DFT results

Formula & Space group & Case & Theory & Remark & Ionization energy [eV] & measured \\
\hline
K2CdSnS4 & #121 & (001) facet, t_film = 13.4 Å & optB88-vdW & - & 5.97 & - \\
RhAlCl6 & - & 2D form & r2SCAN+rVV10 & - & 7.28 & - \\
Ga3Al2P5 & #44 & (010) facet, t_film = 9.6 Å & mBEEF & - & 6.05 & - \\
MgCdZn3Te5 & #160 & (11-20) facet, t_film = 4.4 Å & AM05 & - & 5.52 & - \\
Hf2Pt3S7Se3 & - & 2D form & BEEF-vdW & doubtful & 5.74 & - \\
PbSnTe2 & #38 & 2D form, thickness of 2 layers & HSE06@PBE & doubtful & 4.01 & - \\
InAl2As2Sb & #119 & (100) facet, t_film = 4.2 Å & HSE03 & - & 5.43 & - \\
VOF & #92 & (001) facet, t_film = 7.6 Å & HSE12 & doubtful: this k-mesh is coarse for a metal & 5.63 & - \\
Rb2KCoH6 & #225 & (110) facet, t_film = 11.7 Å & DFT (PBEsol) & - & 2.62 & - \\
Li4ZnN2 & #166 & (11-20) facet, t_film = 9.0 Å & hybrid DFT (HSE06) & - & 4.45 & - \\
Cs2PtHgBr6 & #139 & (100) facet, t_film = 7.8 Å & DFT (r2SCAN) & - & 5.90 & - \\
SnTeS4 & #31 & 2D form, thickness of 2 layers & HISS & - & 6.51 & - \\
SrAgTeF & #129 & (100) facet, t_film = 6.4 Å & DFT (PBEsol) & - & 3.24 & - \\
SiBiTe3 & #148 & 2D form, thickness of 3 layers & DFT (r2SCAN) & - & 5.18 & - \\
Ga2Al3P5 & C2 & (100) surface, 17.3 Å film & TASK & - & 5.37 & - \\
rutile TiO2 & #136 & (001) facet, t_film = 7.4 Å & hybrid DFT (HSE06) & - & 6.62 & ionisation energy = 7.36 eV (single crystal, (001) face, photoelectron spectroscopy) \\
Ga2AlAsSe3 & #8 & (010) facet, t_film = 3.9 Å & DFT (r2SCAN) & - & 6.26 & - \\
AuGaTe2 & #72 & 2D form, 1 layer thick & rev-vdW-DF2 & - & 5.43 & - \\
PdTl2F6 & #164 & (10-11) facet, t_film = 10.4 Å & r2SCAN+SOC & - & 7.83 & - \\
SrCaHgP2 & #36 & (110) facet, t_film = 12.3 Å & DFT (r2SCAN) & - & 3.18 & - \\
BiSeBr & #186 & 2D form, thickness of 3 layers & HSE06+D3 & doubtful & 7.02 & - \\
BaGaTaO5 & C2/c & (010) surface, 9.4 Å film & DFT (PBEsol) & - & 5.21 & - \\
MgCdS2 & #26 & (010) facet, t_film = 14.1 Å & DFT-LDA & - & 6.51 & - \\
Sr2AuBi & #225 & (110) facet, t_film = 8.3 Å & hybrid DFT (HSE06) & - & 3.18 & - \\
MgPb2S3 & #164 & (11-20) facet, t_film = 12.0 Å & HISS & doubtful: the cells may differ in a second way, such as a distortion that only some of them made, so their differences needn't come from the stated change & 5.63 & - \\
Al2Si2O7 & #14 & (010) facet, t_film = 4.7 Å & DFT (PBEsol) & - & 7.42 & - \\
HfTiPt2Se8 & C2 & sheet, 1 layer & DFT (PBEsol) & doubtful: the result may have an error that comes from the set-up or the analysis & 5.44 & - \\
MgLu2TiO6 & #148 & (11-20) facet, t_film = 5.4 Å & DFT (r2SCAN) & - & 6.44 & - \\
Li2BrI & #122 & (110) facet, t_film = 8.6 Å & r2SCAN+D4 & - & 6.99 & - \\
LuOBr & #166 & 2D form, 1 layer thick & r2SCAN+D4 & - & 7.46 & - \\
La2AsSb & #194 & (11-20) facet, t_film = 8.8 Å & HISS & doubtful: this k-mesh is coarse for a metal & 3.66 & - \\
Ga4N3P & - & film, in (11-20) orientation,, ~8 Å thick, indexed on the ordered crystal's axes & HSE12 & doubtful: this k-mesh is coarse for a metal & 5.37 & - \\